Simulation summary

Zr5Sb4 [P63/mcm] by DFT-r2SCAN -> total magnetic moment per atom 0.0 μB per atom
Pt6 Ta1 Zn1 [Fm-3m] by DFT-r2SCAN -> total magnetic moment per atom 0.0 μB per atom
As1 Na16 Rb8 Sb7 Se32 [I-42m] by HSEsol -> total magnetic moment per atom 0.0 μB per atom
Cu16 La7 O32 Zn1 [P1] by DFT-HSE06 (remark: the magnetic order is undecided) -> total magnetic moment per atom 0.1 μB per atom
N4 Sc1 Ti4 [I4/m] by DFT-r2SCAN -> total magnetic moment per atom 0.0 μB per atom
bismuth selenite (Bi2(SeO3)3) [Pnma] by DFT-r2SCAN -> total magnetic moment per atom 0.0 μB per atom
ZnCr2O4 [Fd-3m] by r²SCAN+rVV10 -> total magnetic moment per atom 0.0 μB per atom
Na1 Se2 Yb1 [R-3m] by r²SCAN+rVV10 -> total magnetic moment per atom 0.0 μB per atom [expt.: saturation moment per atom = 0.1225 μB (single crystal, in a saturating field, along c, 0.47 K, pulsed-field magnetization)]
marcasite LiO2 [Pnnm] by DFT-r2SCAN -> total magnetic moment per atom 0.0 μB per atom
ordered AgIn0.5Ga0.5Se2 [I-42m] by DFT-r2SCAN -> total magnetic moment per atom 0.0 μB per atom
Nd4ZnTe3 [Cmmm] by r²SCAN+rVV10 (remark: 4f moments left out) -> total magnetic moment per atom 0.0 μB per atom
C15b ZrCu5 by r²SCAN+rVV10 -> total magnetic moment per atom 0.0 μB per atom
As1 Pt1 [P-3m1] by DFT-r2SCAN -> total magnetic moment per atom 0.0 μB per atom
O2 Zn1 Zr4 [Cmcm] by DFT-r2SCAN -> total magnetic moment per atom 0.0 μB per atom
Ag7 Hf4 Li1 O32 P8 [P1] by r²SCANh -> total magnetic moment per atom 0.0 μB per atom
ThTc2Si2 [I4/mmm] by DFT-r2SCAN -> total magnetic moment per atom 0.0 μB per atom
CTGS (CTGS) by DFT-HSE06 -> total magnetic moment per atom 0.0 μB per atom
Ti2NbPd [P4/mmm] by r²SCAN+rVV10 -> total magnetic moment per atom 0.0 μB per atom
Bi1 Cd1 Cl1 S2 [Pnma] by DFT-r2SCAN -> total magnetic moment per atom 0.0 μB per atom
F6 Hf1 V1 [Fm-3m] by DFT-r2SCAN -> total magnetic moment per atom 0.0 μB per atom
Mg15ZnTa8N24 [P1] by r²SCANh -> total magnetic moment per atom 0.0 μB per atom
Ac2 Li2 Sn3 [Cmcm] by r²SCAN+rVV10 -> total magnetic moment per atom 0.0 μB per atom
As16 S17 [P1] by r²SCAN+rVV10 -> total magnetic moment per atom 0.0 μB per atom
(C6H13N2)(H2AsO4)·H2O [P-1] by r²SCAN+rVV10 -> total magnetic moment per atom 0.0 μB per atom
Al7 B1 Ga24 N32 [P1] by r²SCANh -> total magnetic moment per atom 0.0 μB per atom
LiLa3Ga10 [Pmmm] by r²SCAN+rVV10 -> total magnetic moment per atom 0.0 μB per atom
La2 Pb1 Pd2 [P4/mbm] by DFT-r2SCAN -> total magnetic moment per atom 0.0 μB per atom
Na8Tl7Ni8(BF4)F44 [P1] by DFT-HSE06 (remark: the magnetic order is undecided) -> total magnetic moment per atom 0.0 μB per atom
La2 Pb3 [P-1] by DFT-r2SCAN -> total magnetic moment per atom 0.0 μB per atom
C3 F2 K2 O9 Pb3 [P63/mmc] by r²SCAN+rVV10 -> total magnetic moment per atom 0.0 μB per atom
Bi2 I1 La1 O4 [P4/mmm] by DFT-r2SCAN -> total magnetic moment per atom 0.0 μB per atom
magnesium diselenite (MgSe2O5) [Pbcn] by DFT-r2SCAN -> total magnetic moment per atom 0.0 μB per atom